In experiments on Zn2As2O7 (C2/c), the volume is 12.13 Å³/atom (240 K, diffraction). Within HSE, Zn2As2O7 (C2/m) is found to have an atomic volume of 12 Å3/atom.
cubic In₄Bi₃P (P-43m) was studied in r²SCAN, where its mass per unit volume equals 6.633 g cm⁻³, its average nearest-neighbour interatomic distance equals 2.737 angstrom, its lattice parameter a equals 6.539 angstrom, its mean separation ⟨d⟩ between phosphorus and its 4 closest neighbors equals 2.639 angstrom and its mean separation ⟨d⟩ between bismuth and its 4 closest neighbors equals 2.902 angstrom.
Within HSE, Nb6MoSn (Pm-3) is found to have a ΔH_f of -0.2 eV atom⁻¹.
monoclinic Sr₂OBrI (C2/m) was studied in GGA-PBEsol, where its Debye temperature from elastic constants equals 129.1 K.
monoclinic AlIn₃NP₃ (Cm) was studied in HSE, where its computed energy gap equals 0.5 eV.
Co3PdNi8 (C2/m) was studied in EAM (force field), where its Hill shear modulus equals 71.99 GPa, its polycrystalline Young's modulus (Hill) equals 190.2 GPa, its highest zone-center phonon frequency of the computed cell equals 310.8 cm⁻¹, its alloy formation enthalpy from the I4/mmm parent compounds CoNi₂ and PdNi₂ equals 9.577 meV per atom, its ν_H equals 0.321 and its longitudinal sound speed in the polycrystalline material equals 5.453 km s⁻¹.
CaF2-type FeSi₂ (+2.4% biaxial strain in the (001) plane) was studied in WC (remark: without LO-TO splitting), where its ω_max(Γ) equals 334 cm⁻¹.
tetragonal PtPdSn₄ (P4/mmm) was studied in r²SCAN, where its ΔH_f equals -0.4 eV atom⁻¹.